Simulation summary

Crystal; Space group; Case; Theory; Remark; Cell volume per atom [Å^3/atom]; expt.
Zr₃PtPdNiAl₃; P6̄, No. 174; -; MACE-MPA-0 (machine-learned potential); -; 17.3; -
Ba₂FeTaO₆; P4/mmm, No. 123; -; MACE-MPA-0 (machine-learned potential); not the ground state; 13.9; -
MoV₃S₆Se₂; C2/m, No. 12; -; DFT (r2SCAN); -; 18.0; -
Pb₄Hg₂S₅Se; P3m1, No. 156; -; DFT (PBEsol); -; 31.5; -
Be₂SnSiPAs₃; P1, No. 1; -; DFT (r2SCAN); -; 20.0; -
Zr₃O; P6₃22, No. 182; -; SevenNet-0 (machine-learned potential); -; 18.3; Zr3O (R-3c): volume = 17.83 Å³/atom (diffraction)
Zr₄Ni₇Ge₆; Im3̄m, No. 229; -; PET-OMat-S (machine-learned potential); -; 14.7; -
NaZrPO5; C2/c; -; DFT (r2SCAN); -; 12.8; -
Ca4P2BrCl; I-4; -; DFT (PBEsol); -; 33.2; -
rock-salt HfN; Fm-3m; -; MS-B86bl; -; 11.5; volume = 11.53 Å³/atom (diffraction)
La2NiCuSi4; Amm2; +2.4% biaxial strain in the (001) plane; DFT (PBEsol); -; 18.3; -
SC16 GaAs; -; -; GFN1-xTB (tight binding); -; 22.1; GaAs (F-43m): volume = 22.59 Å³/atom (diffraction)